At the r²SCAN level, Ca6Se8Zr (#225) (pressurized to 1 GPa) (remark: without LO-TO splitting) shows a highest zone-center phonon frequency of 269 cm⁻¹.
According to GGA-PBEsol, ScAuCu (Cmcm) has a density of states within about 0.2 eV of the Fermi level of 0.518 states/eV per atom, a shear modulus (Hill average) of 44.85 GPa, a Young's modulus (Hill average) of 120.2 GPa, a Drude plasma energy (mean over directions) of 4.522 eV, a resistivity times mean free path, ρλ (mean over directions) of 14.02 10⁻¹⁶ Ω m² and a Poisson's ratio (Hill average) of 0.340.
According to HSE, Mg3TaNb2Pt6 (Cmmm) has a density of states within about 0.4 eV of the Fermi level of 0.294 states/eV per atom, a highest zone-centre vibration of the computed cell of 325.2 cm⁻¹ and an energy of mixing from MgTaPt2 and MgNbPt2 in the P4/mmm structure of -2.378 meV/atom.
At the GGA-PBEsol level, Al4GeO10Ti (#38) shows a formation energy of -2.82 eV per atom.
At the PET-OMat-S (machine-learned potential) level, AlMo3Nb3Ni (#25) shows a shear modulus (Hill average) of 75.51 GPa, a Young's modulus (Hill average) of 199.5 GPa, a Poisson's ratio (Hill average) of 0.321, a longitudinal speed of sound in a polycrystal of 5.824 km/s, a transverse speed of sound in a polycrystal of 2.990 km/s and an elastic Debye temperature of 395.4 K.
According to GGA-PBEsol, Al4As3Ga2P3 (#115) (remark: without LO-TO splitting) has a highest zone-center phonon frequency of 448 cm⁻¹.
At the r²SCAN level, C49 TiSi2 (Cmcm) (+4.5% uniaxial strain along [001]) shows a volume of 14.5 Å³ per atom. Measurements on unstrained TiSi2 (Fddd) find a volume of 14.14 Å³/atom (diffraction).
According to GGA-PBEsol, C4GeMoW2 (#156) (+0.5% equibiaxial strain in (11-20)) has a lowest optical phonon at the zone centre (negative if imaginary) of 46.42 cm⁻¹.
According to HSE, MnSiZn (#139) (remark: doubtful) has a volume of 16.0 Å³ per atom.
According to optB86b-vdW, NbTaW4 (#65) has a formation energy of -0.09 eV per atom.
At the GGA-PBEsol level, BiCuOSe (#129) (-0.75% equibiaxial strain in (001)) shows a strain normal to the (001) plane of 0.963 %.
At the PET-OMat-S (machine-learned potential) level, Al9CuTi2 (#164) shows a bulk modulus of 98 GPa.
At the SCAN0 level, orthorhombic CKN (#59) (strained +4.5% in shear between [001] and [100]) shows a calculated smallest direct gap of 8.154 eV.
According to WC, CCoN2 (#194) has a lowest optical phonon at the zone centre (negative if imaginary) of 83.48 cm⁻¹.
At the r2SCAN+SOC level, Sb3Ga2N4As (R3m) shows a volume of 19.2 Å³ per atom.
According to r²SCAN, Sn3Cd2HgTe6 (P3m1) has a calculated band gap of 0.45 eV.